In3AlAs4 (R-3m) was studied in r²SCAN, where its volume per atom equals 21.8 Å³/atom. Within r²SCAN+rVV10+SOC, HfLi2K2S4 (C2/m, #12) (+2.25% shear deformation between [010] and [001]) (remark: doubtful) is found to have a mh* (harmonic average over directions) of 0.756 m₀. HgCdSSe (P3m1, #156) was studied in PBEsol, where its elastic stiffness constant C44 equals 12.42 GPa, its isotropic Poisson ratio (VRH) equals 0.376, its speed of sound (longitudinal, polycrystalline) equals 3.392 km/s, its transverse sound velocity vt of the polycrystalline aggregate equals 1.513 km/s and its ΘD (elastic) equals 169.7 K. C18H24N2O4 (P-1, #2) was studied in r²SCAN0, where its calculated electronic band gap equals 2.46 eV. Hf2La2O5Se2 (I4/mmm, #139) (biaxial ε∥ = +0.75%, (001) plane) was studied in SevenNet-0 (machine-learned potential), where its volume per atom equals 18.7 Å³/atom. Within HSE06, Ni2NpSi2 (I4/mmm, #139) is found to have an average DOS within approximately ±0.4 eV of the Fermi level of 0.547 states/eV per atom and a maximum atom-resolved spin moment of 3.156 μB. ZrSe3 (P21/m) was studied in HSE06+D3, where its calculated direct band gap equals 1.382 eV. Within r²SCAN, manganese(II) oxide (MnO) (R-3m, #166) (biaxial ε∥ = -1.2%, (0001) plane) is found to have a highest phonon frequency at q = 0 for the cell used in the calculation of 490.7 cm^-1, a maximum atom-resolved spin moment of 4.440 μB, an energy difference ΔE with respect to the unstrained lattice of 2.445 meV atom⁻¹ and a half-trace of the in-plane stress tensor (compression negative) of -3.711 GPa. Experimentally, unstrained MnO (NaCl type, rhombohedrally distorted, R-3m) has an ordered moment of 4.7 μB (for Mn). wolframite-type MgWO4 (P2/c) (-0.75% uniaxial strain along [100]) was studied in PBEsol (remark: without LO-TO splitting), where its highest Γ-point phonon frequency equals 905 cm^-1. Experiment gives unstrained MgWO4 (wolframite, P2/c) a highest zone-centre phonon of 916.8 cm⁻¹ (single crystal, Raman scattering). Within r²SCAN, IrCo3 (P3m1, #156) is found to have an average DOS within approximately ±0.4 eV of the Fermi level of 0.893 states/eV per atom, a spin polarisation near the Fermi level of -40.93 % and a maximum atom-resolved spin moment of 2.018 μB. PtHfSr2O6 (Fm-3m, #225) (external pressure of 10 GPa) was studied in r²SCAN, where its median optical transition energy equals 7.909 eV. AlB2N2Sb (P3m1) was studied in PBEsol, where its volume per atom equals 11.3 Å³/atom. Bi3S4 (R-3m, #166) was studied in HISS, where its average DOS within approximately ±0.2 eV of the Fermi level equals 0.293 states/eV per atom. Within MACE-MPA-0 (machine-learned potential), La3Te2S2 (C2/m, #12) is found to have a lowest zone-center optical phonon frequency (negative if imaginary) of 51.19 cm^-1. Within LDA, Cd3HgTe4 (Pm-3m) is found to have a formation energy per atom of -0.20 eV per atom. orthorhombic chrome carbide (external pressure of 3 GPa) was studied in PBEsol, where its volume per atom equals 8.4 Å³/atom. In experiments on Cr3C2 (Pnma) at ambient pressure, the volume is 8.98 Å³/atom (diffraction). Within SevenNet-0 (machine-learned potential), zinc gallate (ZnGa2O4) (Cmcm, #63) (remark: without LO-TO splitting) is found to have a highest Γ-point phonon frequency of 605 cm^-1. Measurements on ZnGa2O4 (Fd-3m) find a highest zone-centre phonon of 714 cm⁻¹ (Raman). Within PBEsol, CuRu3Y2 (R-3m, #166) is found to have a volume per atom of 16.9 Å³/atom. Within r²SCAN+rVV10, CoNiZrHf (F-43m, #216) (at the lattice parameters of HfZrRuCo) is found to have a net magnetic moment μ of 0.06 μB/atom. Pd2Pt2Co (I4/mmm, #139) was studied in r²SCAN, where its average DOS within approximately ±0.2 eV of the Fermi level equals 1.034 states/eV per atom, its spin polarisation near the Fermi level equals -42.77 % and its maximum atom-resolved spin moment equals 2.237 μB. RbK2AsF6 (Fm-3m, #225) was studied in MS-PBEl, where its volume per atom equals 21.1 Å³/atom. ZnAu6Sc (P4/mmm, #123) (at the lattice parameters of TiAu6Zn) was studied in MGGAC, where its average DOS within approximately ±0.2 eV of the Fermi level equals 0.489 states/eV per atom. Within DD-RSH-CAM, C2H2N6O4 (P2_1/c, #14) (external pressure of 1.5 GPa) is found to have a calculated direct band gap of 7.065 eV. C12H12N2Po2 (P-1, #2) was studied in LDA (remark: doubtful: it includes the strain energy of another functional's geometry), where its formation energy per atom equals -0.02 eV per atom. V2LaO6 (C2/m, #12) was studied in HSE06, where its net magnetic moment μ equals 0.11 μB/atom. Hf4N3 (C2/m) (-2% biaxial strain in the (001) plane) was studied in HSE06, where its volume per atom equals 12.9 Å³/atom. Within SCAN, HfPtGe (P-62m) is found to have a volume per atom of 16.4 Å³/atom. Within MACE-MPA-0 (machine-learned potential), Mn2Co3NiAu2N (Fmm2) (-1.5% biaxial strain in the (001) plane) is found to have an energy difference ΔE with respect to the unstrained lattice of 4.105 meV atom⁻¹ and a half-trace of the in-plane stress tensor (compression negative) of -3.680 GPa. Within HSE06, Ta2TiNb12 (I4/m) is found to have a volume per atom of 17.8 Å³/atom. Within mBEEF, Sr2LuInTe4 (P2/m) is found to have a volume per atom of 35.2 Å³/atom. Within rev-vdW-DF2, Sn4Mg3GeO8 (Pm, #6) (external pressure of 3 GPa) is found to have a length of lattice vector a of 6.146 angstrom, a b of 3.364 angstrom, a c-axis length of 11.80 angstrom, a mass density of 5.100 g cm⁻³ and a ⟨dNN⟩ of 2.028 angstrom. Within r²SCAN, Ru2Cu7Al3 (I-4m2) (+2% biaxial strain in the (001) plane) is found to have a volume per atom of 12.5 Å³/atom.